Computed values

1. gamma′-TaCo$_{3}$: PBEsol bulk modulus K 274 GPa
2. ordered SnS$_{0.5}$Se$_{1.5}$ [P3m1, #156], under an applied pressure of 6 GPa: r2SCAN+rVV10 calculated E$_{gap}$ 0.25 eV
3. BiO$_6$Sc$_2$Ti [R32, no. 155]: PBE volume 12.9 Å³/atom
4. ordered PbHf$_{0.5}$Zr$_{0.5}$O$_{3}$ [Fm-3m, #225]: MACE-MPA-0 (machine-learned potential) formation energy per atom -2.62 eV per atom
5. goethite (HFeO$_{2}$) [Pnma, #62], alternating spin-up and spin-down (010) planes: WC largest single-site spin moment (m$_{max}$) 3.704 μB; vs measured: HFeO2 (α (goethite), Pnma): ordered moment = 4 μB (for Fe)
6. AgCuSn [I4mm, #107]: PET-OMAD-S (machine-learned potential) (remark: without LO-TO splitting) highest Γ-point phonon frequency 176 cm⁻¹
7. K$_{5}$NaSe$_{3}$ [P-62m, #189]: PET-MAD-S 1.6 (machine-learned potential) (remark: without LO-TO splitting) highest Γ-point phonon frequency 242 cm⁻¹
8. cubic V$_{4}$GaS$_{8}$: PBEsol total magnetic moment per atom 0.33 μ_B/atom; vs measured: saturation moment per atom = 0.062 μB
9. HfW$_{3}$Se$_{8}$ [P1, #1]: GFN1-xTB (tight binding) softest optical mode frequency at q = 0 (negative if unstable) 59.80 cm⁻¹
10. Ga$_{6}$PN$_{5}$ [P31m, #157]: r2SCAN volume 12.6 Å³/atom
11. alpha-BeO, under biaxial strain of +1.6% in the (10-10) plane: GW (G0W0@LDA) calculated E$_{g}$^dir 10.29 eV; vs measured: unstrained BeO (P63mc): band gap = 10.6 eV
12. KHgSb [P63/mmc]: PBEsol (remark: doubtful) elastic constant C$_{44}$ 9.67 GPa, Poisson's ratio (Voigt–Reuss–Hill average) 0.241, polycrystalline longitudinal sound velocity 2.748 km s⁻¹, polycrystalline shear wave velocity 1.605 km s⁻¹, Debye temperature from elastic constants 164.3 K
13. PdPBr [P212121], -1.5% biaxial strain in the (100) plane, other dimensions held: PBE mean nearest-neighbour distance 2.323 Å, minimum first-shell coordination distance d$_{min}$ of Pd 2.312 Å, first-shell Pd bond distance (max.) 2.619 Å
14. ReSSe [R3m, #160]: optB88-vdW softest optical mode frequency at q = 0 (negative if unstable) 161.2 cm⁻¹
15. In$_{3}$Te$_{4}$ [Fd-3m, #227]: PBEsol formation energy per atom -0.20 eV per atom
16. MoNbCN [P4/mmm, #123]: PBE volume 10.6 Å³/atom
17. TiPd [Pm-3m, #221], at the lattice parameters of HfPd: MACE-MPA-0 (machine-learned potential) bulk modulus K 73 GPa
18. TaWCN [Pmm2]: rVV10 volume 11.0 Å³/atom
19. tetragonal KSbF$_{6}$ [P4$_{2}$/mcm, #132]: SevenNet-l3i5 (machine-learned potential) formation energy per atom -2.63 eV per atom
20. α-Hf: LDA volume 20.7 Å³/atom; vs measured: volume = 22.35 Å³/atom (diffraction)
21. Pr$_{2}$ZnO$_{4}$ [I4/mmm, #139]: PBEsol electronic density of states near the Fermi level (within about 0.2 eV) 1.853 states/eV per atom, spin polarization around the Fermi energy 98.18 %, largest single-site spin moment (m$_{max}$) 1.820 μB
22. InGaAlN$_{3}$ [P3m1, #156]: PBE+D3(BJ) hole effective mass (harmonic mean over directions) 0.570 m_e
23. ZrSi$_{3}$C$_{2}$Ge$_{2}$ [R3m, #160]: PET-OMat-S (machine-learned potential) formation energy per atom 0.11 eV per atom
24. CdCu3O4 [Pm], at 15 GPa: PBEsol ρ$_{calc}$ 7.719 g cm⁻³, mean nearest-neighbour distance 1.927 Å, minimum first-shell coordination distance d$_{min}$ of O 1.853 Å, first-shell O bond distance (max.) 2.218 Å, ΔV/V$_{0}$ -16.30 %